Computed values

[HSE] ZrO2 (P42/nmc), (100) surface, 7.2 Å film: calculated smallest direct gap = 5.183 eV [experiment: ZrO2 (tetragonal, P42/nmc): smallest direct gap 5.87 eV (film, nanostructure, 5 nm layers in Al2O3 nanolaminate, Al2O3 absorption subtracted, optical transmission and reflection)]
[r²SCAN+rVV10] In3AgNi (#156), (11-20) facet, d_slab = 9.3 Å (remark: doubtful: it includes the strain energy of another functional's geometry): surface energy = 0.95 J/m²
[LDA] Mo2SeS3, two-dimensional crystal (remark: doubtful): ionization potential = 5.79 eV
[GGA-PBE] AlW2 (Fmmm): density of states within about 0.2 eV of the Fermi level = 0.533 states/eV per atom, mean Fermi velocity = 5.613 10⁵ m/s
[GGA-PBE] Zr (#63), (10-10) biaxial strain, ε_∥ = -1.5%: lattice constant a = 3.174 Å, lattice constant b = 5.688 Å, lattice constant c = 5.096 Å
[LDA] PtAu (P-6m2), (11-20) surface, 12.5 Å film: work function = 5.30 eV
[PBE+D4] β-AlGaO3, (001) facet, d_slab = 5.6 Å: electron affinity = 5.54 eV
[SCAN] ZrN (#71): density of states within about 0.4 eV of the Fermi level = 0.324 states/eV per atom
[GGA-PBE] CoCuSi2, (010) film, about 12 Å thick (on the ordered crystal's own axes), with Au for the outermost Cu: mean distance to the nearest neighbour = 2.330 Å, height between the outermost atoms = 10.78 Å, distance from a replaced site to the nearest atom of the rest of the film = 2.496 Å
[SevenNet-l3i5 (machine-learned potential)] wurtzite InAs (P63mc): volume = 29.5 Å³ per atom [experiment: InAs (F-43m): volume 27.79 Å³/atom (diffraction)]
[r²SCAN] calcite-type InBO3 (R-3c), Si substituting for B, 12.5% Si: lattice constant a = 4.903 Å, lattice constant c = 15.60 Å, mean distance from the doped site to its 3 nearest neighbours = 1.603 Å, change in volume per atom = 2.742 %
[HSE06@PBE] AlInSe3 (#161), (11-20) facet, d_slab = 6.6 Å: calculated smallest direct gap = 1.543 eV